First-principles data

Task: estimate the r2SCAN+U result for KAgFeF6 (I-4).
Answer: bulk modulus 47 GPa

Task: estimate the DFT (r2SCAN) result for WTc3C2 (P-6m2).
Answer: bulk modulus 358 GPa

Q: What does r2SCAN+U give for Mo$_{2}$O$_{3}$ (#70)?
A: The bulk modulus is 129 GPa.

Task: estimate the DFT (r2SCAN) result for B20 CrSi.
Answer: bulk modulus 159 GPa

Q: What does r2SCAN+rVV10 give for InOF (P21/m)?
A: The bulk modulus is 132 GPa.

Q: What does r2SCAN+U give for Fe$_{11}$Ti$_{4}$O$_{20}$ (#15)?
A: The bulk modulus is 168 GPa.

Q: What does DFT (r2SCAN) give for Ti5MnSb2 (I4/mcm)?
A: The bulk modulus is 112 GPa.

Task: estimate the DFT (r2SCAN) result for Y$_{12}$Fe$_{2}$Ni$_{2}$CuPb (#71).
Answer: bulk modulus 55 GPa

Q: What does r2SCAN+U give for Fe$_{4}$Ge$_{3}$O$_{12}$ (#1)?
A: The bulk modulus is 152 GPa.

Task: estimate the r2SCAN+rVV10 result for In$_{2}$Se$_{3}$ (#160).
Answer: bulk modulus 35 GPa
Measurements on In2Se3 (R3m) find a bulk modulus of 40 GPa (3-layer polytype, powder, synchrotron XRD in diamond anvil cell).

Task: estimate the DFT (r2SCAN) result for Sc$_{2}$Fe (#2).
Answer: bulk modulus 68 GPa

Q: What does DFT (r2SCAN) give for LiMnCuGa (F-43m)?
A: The bulk modulus is 89 GPa.

Q: What does DFT (r2SCAN) give for Hf$_{4}$Nb$_{2}$Mn$_{7}$ (#166)?
A: The bulk modulus is 102 GPa.

Q: What does r2SCAN+D4 give for TeO$_{2}$ (#122)?
A: The bulk modulus is 61 GPa.
In experiments on TeO2 (P41212), the bulk modulus is 46 GPa.

Task: estimate the r2SCAN+U result for Al$_{2}$V$_{3}$O$_{6}$ (#70).
Answer: bulk modulus 177 GPa

Task: estimate the DFT (r2SCAN) result for NbGe (P213).
Answer: bulk modulus 170 GPa